DFT results

compound; space group; system; measured; method; remark; result
CoCu7; P21/m; (010) surface, 5.0 Å film; -; HSEsol; doubtful; work function Φ 4.35 eV
MgPtAgGa; #216; Li_Mg, 1/8 substitution; -; r2SCAN meta-GGA; -; "cell parameter a 6.305 Å; mean distance between the dopant and its 8 nearest neighbours 2.684 Å; volume change per atom -0.997 %"
Ga₇AlN₆P₂; #156; Sn_P (next to 1 Al and 3 Ga), 1/8 substitution; -; r2SCAN meta-GGA; -; substitutional energy 2.81 eV
Rh₅Ni; #123; -; -; DFT (PBEsol); -; enthalpy of formation 0.02 eV/atom
GeAs2Te4; R-3m; Fe substituting for Ge, 25% Fe; -; HISS; -; "calculated largest energy gap near the Fermi level 0.696 eV; calculated occupied-unoccupied gap 0.696 eV; M_tot per cell 4 μB; largest local spin magnetic moment μ_spin 3.592 μB"
Mg4ScSe5; I4/mmm; (001) surface, 13.7 Å film; -; r2SCAN meta-GGA; -; work function Φ 2.64 eV
MgTl2SiTe3Se; Cm; -; -; HSE06 hybrid DFT; -; cell volume per atom 31.5 A^3/atom
Hf₂TiMoN₂; #38; P_N (next to 4 Hf, 1 Mo and 1 Ti), 1/8 substitution; -; HSE06 hybrid DFT; -; substitutional energy 2.87 eV
Ta₅W₄Ru; -; (110) surface slab, thickness ≈ 9 Å, Cu substituted for the outermost Ru; -; DFT (PBEsol); -; work function Φ 4.82 eV
Ca₂AuO₂Br(112̄0) slab; #166; 7.5 Å thick film; -; HSE06 hybrid DFT; -; γ_surf 0.66 J m-2
Ti₄GaC₂S; #187; Zn_Ga, 1/4 substitution; -; rev-vdW-DF2; doubtful: it includes the strain energy of another functional's geometry; substitutional energy 0.89 eV
InCrFBr₂; #123; neutral V_In, 30-atom host supercell; -; PBEsol+DMFT; -; "maximum dynamically screened moment of a d shell in the paramagnetic state 3.826 μB; largest instantaneous d-shell magnetic moment 3.879 μB"
Cu2Al5; R-3m; neutral Al vacancy (next to 9 Al and 3 Cu), 49-atom cell; -; r2SCAN meta-GGA; -; electronic density of states near the Fermi level (within about 0.4 eV) 0.330 states/eV per atom
RuPb₃O₆; #36; neutral Hᵢ, 40-atom host supercell; -; rVV10; -; largest displacement of a host atom 0.641 Å
ordered PbSe₀.₅Te₀.₅(110) slab; #129; 9.4 Å thick film; -; PET-OMat-S (machine-learned potential); -; γ_surf 0.17 J m-2
B2 RuAl; -; Mo_Ru, 1/16 substitution; -; PET-OMat-S (machine-learned potential); -; substitutional energy 1.00 eV
Ag₆Al₅; #8; neutral V_Al (next to 8 Ag and 4 Al), 33-atom host supercell; -; r2SCAN meta-GGA; -; "average displacement of first-nearest-neighbor atoms away from the defect site -0.005 Å; largest displacement of a host atom 0.065 Å"
FeMnAl2; P4/mmm; Ni substituting for Fe, 1 in 8; -; SevenNet-l3i5 (machine-learned potential); -; substitutional energy -0.51 eV
In₄P₂AsSb; #8; Se_As (site 2 of 2), 1/6 substitution; -; PET-OMAD-S (machine-learned potential); -; substitutional energy -0.40 eV
SrMgAlSn₂; #119; neutral Snᵢ, 45-atom host supercell; -; HSE06 hybrid DFT; -; electronic density of states near the Fermi level (within about 0.4 eV) 0.290 states/eV per atom
CuNiIrS₄; #74; neutral V_Cu, 28-atom host supercell; -; DFT (PBEsol); -; electronic density of states near the Fermi level (within about 0.4 eV) 0.517 states/eV per atom
Cs2MgCl4; I4/mmm; (100) surface, 5.1 Å film; -; MVS; -; conduction band minimum below the vacuum level 0.47 eV
orthorhombic FeB₄; -; Al_B (6-fold site), 1/32 substitution; -; HSE06 hybrid DFT; -; electronic density of states near the Fermi level (within about 0.4 eV) 0.152 states/eV per atom
Li₃TaO₄; #13; Mg_Li (site 3 of 3), 1/12 substitution; undoped Li3TaO4 (alloy, Fm-3m): band gap 4.65 eV; DFT-LDA; -; "calculated largest energy gap near the Fermi level 4.002 eV; calculated occupied-unoccupied gap 0.000 eV"